DFT results

Compound  Space group  System  Method  Remark  Result  lab value
BaSr3Pt2I2  Pm  -  WC  -  density of states within about 0.4 eV of the Fermi energy 0.430 states/eV per atom  -
InGa5P3Bi3  P3m1  -  MACE-MPA-0 (machine-learned potential)  -  elastic stiffness c44 13.42 GPa; VRH Poisson's ratio 0.355; speed of sound (longitudinal, polycrystalline) 3.184 km s⁻¹; isotropic aggregate VS 1.508 km s⁻¹; Debye temperature ΘD from the average sound velocity 166.9 K  -
InGeAsS  P3m1  -  DFT-LDA  -  mean atomic volume 23.5 Å³/atom  -
selenium  P3121  shear strain of +0.75% between the [11-20] and [0001] directions  rev-vdW-DF2  doubtful  calculated E_gap 0.44 eV  unstrained Se (P3121): band gap 1.89 eV (300 K)
NbRuAl  P-6m2  -  r2SCAN meta-GGA  -  density of states within about 0.2 eV of the Fermi energy 0.822 states/eV per atom; average vF 4.129 10⁵ m/s  -
BaAl2B2O7  R32  -  PET-OMAD-S (machine-learned potential)  -  mean atomic volume 13.7 Å³/atom  -
Ra2AuInO4  P4/mmm  +0.75% isotropic strain within the (110) plane  HSE06 hybrid DFT  -  calculated lowest direct band-gap energy E_dir 2.844 eV; energy relative to the unstrained structure 1.153 meV per atom; avg. in-plane stress (+ = tension) 1.292 GPa  -
Ta2Ti3C2N3  P3m1  -  PBEsol+DMFT  -  largest persistent d-electron local moment in the paramagnet 0.231 Bohr magnetons; max. d-shell μ_inst 1.454 Bohr magnetons; mass enhancement factor 1.170  -
CdGa4Bi4Te  R3m  -  PET-OMat-S+D3(BJ) (machine-learned potential)  without LO-TO splitting  highest phonon wavenumber at q = 0 (without LO–TO splitting) 191 cm^-1  -
TaNbCuAl3  R3m  -2% axial strain in the [1-100] direction  PET-MAD-S 1.6 (machine-learned potential)  -  energy relative to the unstrained structure 5.152 meV per atom; longitudinal stress in uniaxial tension (+) or compression (−) -5.694 GPa  -
Ta2Mo3Ni  R-3m  -  r2SCAN meta-GGA  doubtful: two programs disagree under PBEsol  crystallographic density Dx 12.40 g/cm3  -
copper indium diselenide  P3m1  -  DFT (PBEsol)  -  elastic stiffness c44 13.01 GPa; VRH Poisson's ratio 0.358; speed of sound (longitudinal, polycrystalline) 3.812 km s⁻¹; isotropic aggregate VS 1.794 km s⁻¹; Debye temperature ΘD from the average sound velocity 208.4 K  CuInSe2 (I-42d): Poisson's ratio 0.35 (polycrystal, 295 K, from pulse-echo speeds of sound); CuInSe2 (chalcopyrite, I-42d): Debye temperature 218 K; CuInSe2 (diamond-like, I-42d): longitudinal speed of sound 3.77 km/s (literature experiment), transverse speed of sound 2.1 km/s (literature experiment)
VSn2Se6  R-3  -  HSE06+D3(BJ)  not the ground state; doubtful  calculated E_gap 0.00 eV  -
Ti2W3S4Se6  P3m1  -  r2SCAN+rVV10  -  formation energy -0.83 eV/atom  -
Mg9InSn2  P4/mmm  -  SevenNet-0 (machine-learned potential)  -  formation energy -0.10 eV/atom  -
In2Al2P3As  R3m  +3% isotropic strain within the (0001) plane  DFT-LDA  -  energy relative to the unstrained structure 19.34 meV per atom; avg. in-plane stress (+ = tension) 4.304 GPa  -